Computed values

1. zinc-blende aluminum antimonide, -1.5% biaxial strain in the (110) plane: PBE+D3 cell volume per atom 29.2 Å³/atom [experimental value: unstrained AlSb (F-43m): volume 28.86 Å³/atom (diffraction)]
2. rhombohedral AlZrC2 (R-3m): DFT-PBEsol formation energy per atom -0.08 eV/atom
3. monoclinic ordered CdSe0.5S0.5 (Cm): vdW-DF-cx (remark: doubtful: it includes the strain energy of another functional's geometry) mixing enthalpy with respect to P63mc CdSe and P63mc CdS 5.698 meV/atom
4. tetragonal HfSnTiN3 (I4mm): PET-OMat-S (machine-learned potential) (remark: without LO-TO splitting) highest-frequency Γ mode without LO–TO splitting 482 cm^-1
5. trigonal LiMg2Ag3 (P-3m1): PW91 (remark: doubtful: it includes the strain energy of another functional's geometry) mixing enthalpy with respect to Pm-3m MgAg and Pm-3m LiAg -3.423 meV/atom
6. hexagonal LiMg7 (P-6m2): MEAM (force field) ΔE_mix vs. P63/mmc Mg and P63/mmc Li -10.23 meV/atom
7. K2S (Fm-3m): DFT (LDA) calculated bandgap energy 2.19 eV
8. MgZnO2 (R-3m): PW91 (remark: doubtful: it includes the strain energy of another functional's geometry) formation energy per atom -2.04 eV/atom
9. trigonal GaInBP3 (P3m1): PBE+D3 formation energy per atom -0.07 eV/atom
10. trigonal AlBPSb (P3m1), +2.4% uniaxial strain along [0001], other dimensions held: MACE-MPA-0 (machine-learned potential) total energy per atom referenced to zero strain 5.755 meV/atom, σ (uniaxial, tension positive) 3.750 GPa
11. delafossite copper aluminum oxide (R-3m): DFT-PBEsol (remark: doubtful) lattice thermal conductivity in the c direction at 300 K 69.85 W/(m·K) [experimental value: thermal conductivity 3.5 W/(m K) (delafossite, 298 K, bulk material)]
12. trigonal AuAg2Cd (P-3m1): DFT-PBEsol density of electronic states g(E) within roughly 0.2 eV on either side of the Fermi level 0.281 states/eV per atom, average electron speed at the Fermi level 11.37 10⁵ m/s, Voigt–Reuss–Hill shear modulus 28.85 GPa, Young's modulus (Voigt–Reuss–Hill average) 80.04 GPa, elastic constant C11 156.4 GPa, elastic constant C12 109.2 GPa
13. rock-salt beryllium oxide: DFT-PBEsol mass per unit volume 3.494 g/cm³, nearest-neighbor distance averaged over all atoms 1.811 Å, a-axis length 3.623 Å, d_min(Be–any atom) 1.811 Å [experimental value: BeO (alpha, P63mc): density 3.03 g/cm³ (300 K)]
14. Ru2Cu (P-3m1), on the lattice of Ru2Ir: DFT-PBEsol nearest-neighbor distance averaged over all atoms 2.614 Å, avg. NN distance at the Cu site (12 neighbors) 2.702 Å
15. tetragonal HfNbC2 (P4/mmm): PET-OMAD-S (machine-learned potential) Voigt–Reuss–Hill shear modulus 159.9 GPa, Young's modulus (Voigt–Reuss–Hill average) 396.5 GPa, highest Gamma-point phonon wavenumber of the calculated cell 603.6 cm^-1, mixing enthalpy with respect to Fm-3m HfC and Fm-3m NbC -29.43 meV/atom, Poisson's ratio ν_H in the Hill approximation 0.240, longitudinal wave velocity of the polycrystalline aggregate 6.639 km s⁻¹
16. W (Im-3m), -3% biaxial strain in the (001) plane: DFT (r2SCAN) room-temperature resistivity 4.9 uOhm cm [experimental value: unstrained W (bcc, Im-3m): resistivity 5.3 μΩ cm (296 K)]